With r2SCAN, we obtain for a freestanding sheet of GaTe (gallium telluride) a calculated bandgap energy of 1.82 eV. With AIREBO (force field), we obtain for diamond (C) (under biaxial strain of -2% in the (001) plane) a lowest q = 0 optical phonon frequency ν_opt (minus sign if imaginary) of 1580 cm-1. With LDA, we obtain for fluorite-type LuH₂ (space group Fm3̄m) a bulk modulus of 105 GPa. With PBEsol, we obtain for Zr₃TaC₄ (zirconium tantalum carbide) (space group Pm3̄m) an electronic DOS in a window of about ±0.2 eV centered on the Fermi energy of 0.206 states/eV per atom. As measured, ZnO (P63mc) has a volume of 11.90 Å³/atom (298 K, diffraction). Calculations on rock-salt ZnO (space group Fm3̄m) with MACE-MPA-0+D3(BJ) (machine-learned potential) yield a V/N of 10.0 Å3/atom. Experimentally, unstrained FeRh (Pm-3m) has a volume of 13.41 Å³/atom (diffraction). Calculations on B2 FeRh (under biaxial strain of -3% in the (001) plane) with PBEsol yield a V/N of 12.8 Å3/atom. Calculations on MgSnZn₂O₄ (magnesium tin zinc oxide) (space group Cm) ([001] axis strained uniaxially by +1.5%) with rev-vdW-DF2 yield an effective mass of electrons of 0.24 mₑ. In experiments on CoPt (P4/mmm) at ambient pressure, the saturation moment per atom is 1.2 μB (magnetization). With rSCAN, we obtain for the Co-Pt compound CoPt (space group Pm3̄m) (pressure: 4 GPa) a total magnetic moment per atom of 1.21 Bohr magnetons per atom. With PBE, we obtain for CoZnSi₂As₂ (space group R3m) a V/N of 16.7 Å3/atom. Calculations on AgHF2 (space group R-3m) (at 8 GPa) with PET-MAD-S 1.6 (machine-learned potential) yield a V/N of 10.5 Å3/atom. Calculations on LaY₃O₆ (lanthanum yttrium oxide) (space group R3) (under biaxial strain of -1.2% in the (0001) plane) with PBEsol yield a V/N of 14.7 Å3/atom. Calculations on Ga₄C (gallium carbide) (space group R3̄m) ((0001) biaxial strain, ε_∥ = +1%, ε_⊥ = 0) with MACE-MPA-0 (machine-learned potential) yield an E_strain of 0.893 meV per atom and a mean in-plane stress (negative in compression) of 0.722 GPa. Calculations on TaMoS₂Te₂ (space group P6̄m2) with rev-vdW-DF2 yield an electronic DOS in a window of about ±0.2 eV centered on the Fermi energy of 0.584 states/eV per atom. As measured, GaSe (P-6m2) has a band gap of 2.01 eV (hexagonal layered, 300 K, photoluminescence). With GW (G0W0@PBE), we obtain for GaSe (gallium selenide) (space group P6̄m2) a calculated bandgap energy of 1.71 eV. Calculations on B2 NiAl (space group Pm-3m) (-2.4% uniaxial strain along [001], other dimensions held) with WC yield an electronic DOS in a window of about ±0.2 eV centered on the Fermi energy of 0.413 states/eV per atom and an average Fermi velocity of 7.380 10⁵ m/s. With LDA, we obtain for NbWO4 (space group Cmmm) (-1.6% biaxial strain in the (100) plane) a V/N of 10.8 Å3/atom. With PBE, we obtain for YInGeSiO₇ (space group P1) (under biaxial strain of +1% in the (001) plane) a V/N of 13.5 Å3/atom. With HSE06@PBE, we obtain for a freestanding sheet of Ge₄NF₄Cl (remark: doubtful) an E_vac − E_VBM of 5.97 eV. Experiment gives unstrained GaN (zincblende, F-43m) a band gap of 3.23 eV (298 K). With r2SCAN, we obtain for zinc-blende GaN (space group F4̄3m) (under biaxial strain of +3% in the (001) plane) a calculated direct gap E_g,dir of 1.816 eV. With PBE, we obtain for the Ho-Co-Cd-Ga compound HoCoCd₂Ga₃ (space group P4̄m2) a lattice parameter a of 4.364 angstrom, a unit-cell parameter c of 7.176 angstrom, a theoretical density of 7.994 g/cm³, a mean nearest-neighbour distance of 2.716 angstrom, a distance from cadmium to the closest atom in its first coordination shell of 2.615 angstrom and a longest Cd–neighbour distance in the first coordination sphere of 3.088 angstrom. With rigid-ion Morse (force field), we obtain for Co₂SiO₄ (space group Fd3̄m) ((001) biaxial strain, ε_∥ = +1%, ε_⊥ = 0) an E_strain of 2.317 meV per atom and a mean in-plane stress (negative in compression) of 3.715 GPa. Calculations on In₃AlN₄ (indium aluminum nitride) (space group Pmm2) with GFN1-xTB (tight binding) yield a V/N of 16.0 Å3/atom. Calculations on CuBiF₄ (copper bismuth fluoride) (space group Cmmm) (pressure: 12 GPa) with PBEsol yield a lattice parameter a of 6.718 angstrom, a b-axis length of 6.215 angstrom, a unit-cell parameter c of 3.857 angstrom, a theoretical density of 7.187 g/cm³, a mean nearest-neighbour distance of 2.028 angstrom and an average distance from the Bi site to its 6 nearest neighbors of 2.247 angstrom. With PBE, we obtain for Zr2SSe3 (space group C2) a V/N of 34.3 Å3/atom.